1. CdZnHf4O10 (Amm2): MACE-MPA-0 (machine-learned potential) volume 14.3 Å³ per atom
2. Zr2InS3 (P-3m1), at 0.5 GPa: DFT (r2SCAN) calculated band gap 0.00 eV
3. ordered Ta3Ge0.5Si0.5 (Pm-3), biaxially strained by -1% in the (001) plane: DFT (r2SCAN) density 14.79 g/cm³, mean distance to the nearest neighbour 2.609 Å, shortest distance from Ge to its first shell of neighbours 2.846 Å, longest distance from Ge to its first shell of neighbours 2.880 Å, strain normal to the (001) plane 0.847 %
4. TaTiN2 (P-6): MACE-MPA-0 (machine-learned potential) lowest optical phonon at the zone centre (negative if imaginary) 98.66 cm⁻¹
5. alpha-Al2O3 (R-3c), -2.4% biaxial strain in the (0001) plane: SevenNet-0 (machine-learned potential) volume 8.5 Å³ per atom [experiment: unstrained Al2O3 (R-3c): volume = 8.47 Å³/atom (diffraction)]
6. In3Ga2AlP6 (P3m1): DFT (PBEsol) hole mass (harmonic mean over directions) 0.240 m_e
7. CdMg5Te6 (C2), uniaxial strain ε = +2% along [010]: DFT (LDA) lattice constant a 7.165 Å, lattice constant b 4.290 Å, lattice constant c 20.29 Å, density 5.329 g/cm³, mean distance to the nearest neighbour 2.859 Å, shortest distance from Cd to its first shell of neighbours 2.792 Å
8. In2AlSb2As (P3m1), biaxially strained by +2.4% in the (0001) plane: PBE0 calculated band gap 0.00 eV